First-principles data

Formula, Symmetry, System, Theory, Remark, Result, measured
tetradymite-type Sb2SeTe2, R-3m, "+1.6% biaxial strain in the (0001) plane, other dimensions held", PET-OMat-S+D3(BJ) (machine-learned potential), without LO-TO splitting, highest optical phonon frequency at Γ 174 cm-1, "unstrained Sb2SeTe2 (rhombohedral tetradymite-type, R-3m): highest zone-centre phonon 168 cm⁻¹ (300 K, polarised micro-Raman)"
GaAlAsSb, "P3m1, no. 156", -, PET-MAD-S 1.6 (machine-learned potential), -, single-crystal elastic constant C44 27.65 GPa; VRH Poisson's ratio 0.258; Vickers hardness (empirical model) 4.903 GPa; polycrystalline longitudinal elastic wave velocity vl 4.622 km s⁻¹; polycrystalline transverse sound velocity 2.640 km s⁻¹; θD from elastic constants 294.3 K, -
Hg2Mg2S3Se, "P3m1, no. 156", -, r²SCAN, -, theoretical density 5.141 g/cm3; ⟨dNN⟩ 2.515 Å; a 4.158 Å; c-axis length 13.48 Å; average nearest-neighbor distance at the 4-coordinate Mg site 2.519 Å, -
hexagonal-diamond Ge, "P6_3/mmc, no. 194", at a pressure of 1.5 GPa, GGA-PBEsol, without LO-TO splitting, highest optical phonon frequency at Γ 297 cm-1, "Ge (4-layer polytype, P63/mmc) at ambient pressure: highest zone-centre phonon 299 cm⁻¹ (powder, Raman)"
C15 NbCo2, "Fd-3m, no. 227", under biaxial strain of +2% in the (001) plane, LAK, -, density of electronic states g(E) within roughly 0.2 eV on either side of the Fermi level 1.490 states/eV per atom, -
Al, "Fm-3m, no. 225", initially R-3m, PET-MAD-S 1.6 (machine-learned potential), -, compression modulus 84 GPa, "bulk modulus 72.2 GPa (fcc, 298 K)"
ScIn2GaO6, "R3, no. 146", -, LDA, -, single-crystal elastic constant C33 255.7 GPa; single-crystal elastic constant C44 72.86 GPa; VRH Poisson's ratio 0.329; polycrystalline longitudinal elastic wave velocity vl 6.782 km s⁻¹; polycrystalline transverse sound velocity 3.425 km s⁻¹; θD from elastic constants 508.4 K, -
SnSbCl, "P3m1, no. 156", at a pressure of 6 GPa, rVV10, -, calculated Eg 0.00 eV, -
aragonite-type PbCO3, -, -, GGA-PBE, doubtful, hole effective mass (harmonic mean over directions) 3.120 m_e, -
MgTi2P2O10, "P2_1/c, no. 14", sheared by +2.25% between the [010] and [100] axes, GGA-PBEsol, -, hole effective mass (harmonic mean over directions) 2.748 m_e; elastic strain energy 1.330 meV atom⁻¹; σ_shear 1.628 GPa, -
RbKAl2H8, "Cmmm, no. 65", -, rVV10, -, lowest optical phonon frequency at Γ (imaginary shown as negative) -87.24 cm-1, -
ordered Si0.5Sn0.5, "R3m, no. 160", -, GFN1-xTB (tight binding), -, volume 27.5 Å3/atom, -
CsRbMnH6, "F-43m, no. 216", -, GGA-PBEsol, doubtful, hole effective mass (harmonic mean over directions) 1.727 m_e, -
CSi2O6, "C222, no. 21", -, GGA-PBEsol, -, E_f -2.16 eV/atom, -
InBSb2, R3m, -, optB88-vdW, -, compression modulus 48 GPa, -
LaPd5, "P6/mmm, no. 191", under biaxial strain of +3% in the (0001) plane, PET-MAD-S 1.6 (machine-learned potential), -, volume 19.1 Å3/atom, unstrained LaPd5 (P6/mmm): volume 17.97 Å³/atom (diffraction)
In2GaAlN4, "P3m1, no. 156", under biaxial strain of -0.5% in the (0001) plane, MS2, -, conduction-band effective mass 0.09 m_e, -
Ta5NbN6, "R3, no. 146", at a pressure of 9 GPa, GGA-PBEsol, -, a 5.336 Å; c-axis length 18.08 Å; theoretical density 12.08 g/cm3; ⟨dNN⟩ 1.952 Å; shortest N–neighbor distance in the first coordination shell 1.951 Å; d_max from N to its first coordination shell 2.091 Å, -
ordered CdSe0.4Te0.6, "Cm, no. 8", -, GGA-PBE, -, hole effective mass (harmonic mean over directions) 0.121 m_e, -
MgZn3Sn2Si2N8, "C2, no. 5", +1.2% strain applied along the [100] axis, GGA-PBE, -, volume 12.3 Å3/atom, -
ordered Mg0.5Zn0.5O, "Pmn2_1, no. 31", -, GGA-PBE, -, a 3.302 Å; cell parameter along the b axis 5.673 Å; c-axis length 5.243 Å; theoretical density 4.115 g/cm3; ⟨dNN⟩ 1.990 Å; shortest Mg–neighbor distance in the first coordination shell 1.985 Å, -
cubic BaVO3, -, -, HSEsol, doubtful, maximum spin magnetic moment on a single atom 1.112 μB, -
YScSi2O7, "C2, no. 5", -, MACE-MPA-0 (machine-learned potential), -, volume 12.5 Å3/atom, -
rhombohedral MoS2, -, at a pressure of 2 GPa, PBE+D3(BJ), -, a 3.136 Å; c-axis length 17.51 Å; theoretical density 5.344 g/cm3; ⟨dNN⟩ 2.392 Å; shortest S–neighbor distance in the first coordination shell 2.391 Å; d_max from S to its first coordination shell 2.393 Å, "MoS2 (3-layer polytype, R3m) at ambient pressure: a = 3.17, c = 18.38 Å; MoS2 (3R, R3m) at ambient pressure: density 5.0098 g/cm³ (single crystal)"
PtCoPd6, R-3m, -, PET-OMat-S (machine-learned potential), -, single-crystal elastic constant C11 254.7 GPa; single-crystal elastic constant C12 145.4 GPa; single-crystal elastic constant C13 99.93 GPa; single-crystal elastic constant C33 300.4 GPa; single-crystal elastic constant C44 12.43 GPa, -
Hf2TiMoN4, "P4mm, no. 99", at a pressure of 9 GPa, r²SCAN, -, (V − V0)/V0 -2.998 %, -
InBPSb, "R3m, no. 160", -, PET-OMAD-S (machine-learned potential), -, compression modulus 74 GPa, -
Ba4InNbO8, C2/m, +2% biaxial strain in the (100) plane, GGA-PBE, -, elastic strain energy 6.206 meV atom⁻¹; ⟨σ∥⟩ (tension positive) 3.001 GPa, -
SnGeSi, Imm2, +3% uniaxial strain along [100], GGA-PBEsol, -, elastic strain energy 5.943 meV atom⁻¹; uniaxial stress σ (positive in tension) 2.542 GPa, -
MgSnN2, "P3m1, no. 156", -, PET-OMAD-S (machine-learned potential), -, E_f -0.35 eV/atom, -
AlB3N2P2, "P3m1, no. 156", at a pressure of 1.5 GPa, LDA, -, density of electronic states g(E) within roughly 0.2 eV on either side of the Fermi level 0.155 states/eV per atom, -
2H-SiC, P63mc, started as wurtzite, GGA-PBEsol, -, E_f -0.27 eV/atom, "SiC (phase not stated): formation enthalpy -65.3 kJ/mol (298 K, marked uncertain)"